compound & symmetry & system & method & remark & result & experiment \\
\hline
tetragonal BaMoO4 & - & Pt substitutional on Mo (PtMo), 1 in 4 & DD-RSH-CAM & - & calculated maximum bandgap in the neighbourhood of the Fermi energy 4.842 eV; calculated HOMO-LUMO gap 4.842 eV & BaMoO4 (I41/a): optical gap = 4.43 eV (at an unstated temperature, by optical absorption, on a single crystal) \\
monoclinic ZrO2 & P21/c & Na substituting for Zr, 1 in 8 & HISS & doubtful & calculated maximum bandgap in the neighbourhood of the Fermi energy 3.240 eV & undoped ZrO2 (monoclinic, P21/c): band gap = 5.83 eV (direct) \\
Ag2V4O11 & P-1 & Ta substitutional on vanadium (Ta_V) (site 2 of 2), 1 in 8 & DFT-r2SCAN & - & calculated maximum bandgap in the neighbourhood of the Fermi energy 0.749 eV; calculated HOMO-LUMO gap 0.749 eV & Ag2V4O11 (C2/m): band gap = 2.1 eV (nanostructure, UV-vis absorption) \\
MgPt3O8 & R-3m & neutral Pt-on-Mg antisite (PtMg), 48-atom cell & r²SCAN+D3(BJ)-ATM & doubtful: the cells may be in different spin or electronic states, so their differences needn't come from the stated change & calculated maximum bandgap in the neighbourhood of the Fermi energy 1.478 eV & - \\
SrNb2V2O11 & Cm & Ta substitutional on vanadium (Ta_V) (site 1 of 2), 1 in 4 & r²SCAN+rVV10 & - & calculated maximum bandgap in the neighbourhood of the Fermi energy 2.876 eV; calculated HOMO-LUMO gap 2.876 eV & undoped SrNb2V2O11 (Cm): band gap = 2.01 eV (powder, UV-vis diffuse reflectance) \\
Rb2TeBr4I2 & I4/m & Se substitutional on Br (SeBr), 1 in 20 & revM06 & doubtful & calculated maximum bandgap in the neighbourhood of the Fermi energy 2.479 eV & - \\
LiSb3O8 & P21/c & Pd substitutional on Li (PdLi), 1 in 4 & DFT-HSE06 & doubtful: the moment doesn't fit the electron count, so bands are partly filled on this k-mesh & calculated maximum bandgap in the neighbourhood of the Fermi energy 1.145 eV; calculated HOMO-LUMO gap 0.000 eV; total spin moment ms of the cell 1.5 Bohr magnetons; max. atomic spin moment ms 1.375 Bohr magnetons & - \\
ordered In0.5Ga0.25Al0.25P & Pm & Ge substitutional on P (GeP) (site 3 of 8), 1 in 16 & DFT-HSE06 & doubtful: a missing or small moment may come from starting with too little spin, or none & calculated maximum bandgap in the neighbourhood of the Fermi energy 1.438 eV; total spin moment ms of the cell 0.000 Bohr magnetons; max. atomic spin moment ms 0.000 Bohr magnetons & undoped In0.5Ga0.25Al0.25P (alloy, F-43m): band gap = 2.25 eV (disordered alloy, at direct-indirect crossover composition) \\
RbHS & R3m & K substituting for Rb, 1 in 12 & DD-RSH-CAM & - & calculated maximum bandgap in the neighbourhood of the Fermi energy 6.115 eV; calculated HOMO-LUMO gap 6.115 eV & - \\
KNaSmTaO5 & P4/nmm & - & DFT-HSE06 & doubtful: the cells may be in different spin or electronic states, so their differences needn't come from the stated change & calculated maximum bandgap in the neighbourhood of the Fermi energy 2.702 eV; calculated HOMO-LUMO gap 0.101 eV & - \\
Ag2ZnCl4 & I-4 & - & evGW0@r²SCAN & - & calculated maximum bandgap in the neighbourhood of the Fermi energy 4.540 eV; calculated HOMO-LUMO gap 4.540 eV & - \\
CdHgZnS3 & Pmm2 & neutral H in an interstitial position (H_i), 24-atom cell & DFT-HSE06 & - & calculated maximum bandgap in the neighbourhood of the Fermi energy 1.489 eV; calculated HOMO-LUMO gap 0.000 eV & - \\
ordered Mg0.5Hg0.5S & I-42d & As substitutional on S (AsS), 1 in 16 & DFT-HSE06 & doubtful & calculated maximum bandgap in the neighbourhood of the Fermi energy 0.894 eV; total spin moment ms of the cell 1 Bohr magnetons; max. atomic spin moment ms 0.379 Bohr magnetons & - \\
rock-salt GaN & Fm-3m & - & DD-r²SCANH & - & calculated maximum bandgap in the neighbourhood of the Fermi energy 2.197 eV; calculated HOMO-LUMO gap 2.197 eV & GaN (hexagonal, P63mc): band gap = 3.5 eV (0 K) \\
Ba4Ta2O9 & P63/m & Mn substitutional on Ta (MnTa), 1 in 4 & HSEsol & - & calculated maximum bandgap in the neighbourhood of the Fermi energy 1.963 eV; calculated HOMO-LUMO gap 1.671 eV; total spin moment ms of the cell 2 Bohr magnetons; max. atomic spin moment ms 1.987 Bohr magnetons & - \\
MnNiF6 & R-3 & Ti substitutional on Mn (TiMn), 1 in 4 & r²SCAN+rVV10 & - & calculated maximum bandgap in the neighbourhood of the Fermi energy 1.839 eV; calculated HOMO-LUMO gap 1.839 eV & - \\
ordered CuTe0.5Se1.5 & Cc & S substitutional on Se (SSe) (site 2 of 3), 1 in 18 & DD-RSH-CAM+SOC & - & calculated maximum bandgap in the neighbourhood of the Fermi energy 1.000 eV; calculated HOMO-LUMO gap 1.000 eV & - \\
Sn2BiTaO6 & R3 & - & TPSSh & - & calculated maximum bandgap in the neighbourhood of the Fermi energy 2.721 eV; calculated HOMO-LUMO gap 2.721 eV & - \\
Fr2GeP2 & Ibam & neutral interstitial Ge (Ge_i), 30-atom cell & DFT-HSE06 & - & calculated maximum bandgap in the neighbourhood of the Fermi energy 1.294 eV; calculated HOMO-LUMO gap 1.294 eV & - \\
ScSbO4 & I41md & Sn substitutional on Sb (SnSb), 1 in 4 & AM05 & doubtful: the moment doesn't fit the electron count, so bands are partly filled on this k-mesh & calculated maximum bandgap in the neighbourhood of the Fermi energy 1.522 eV; calculated HOMO-LUMO gap 0.000 eV & - \\
ordered Hg0.5Zn0.5Te & P1 & Cd substitutional on Zn (CdZn) (site 1 of 3), 1 in 6 & DFT-HSE06 & - & calculated maximum bandgap in the neighbourhood of the Fermi energy 0.833 eV; calculated HOMO-LUMO gap 0.833 eV & - \\
Al6P2As3Sb & P3m1 & neutral Al-site vacancy (VAl) (site 5 of 6), 48-atom cell & MS2 & doubtful: the moment doesn't fit the electron count, so bands are partly filled on this k-mesh & calculated maximum bandgap in the neighbourhood of the Fermi energy 0.725 eV; calculated HOMO-LUMO gap 0.000 eV & - \\
CsMgTlCl6 & P312 & S substitutional on Cl (SCl), 1 in 18 & DFT-PBEsol & - & calculated maximum bandgap in the neighbourhood of the Fermi energy 2.801 eV; calculated HOMO-LUMO gap 0.534 eV & - \\
MgY2O4 & Imma & neutral Y-on-Mg antisite (YMg), 28-atom cell & DFT-PBEsol & - & calculated maximum bandgap in the neighbourhood of the Fermi energy 3.665 eV; calculated HOMO-LUMO gap 0.000 eV & - \\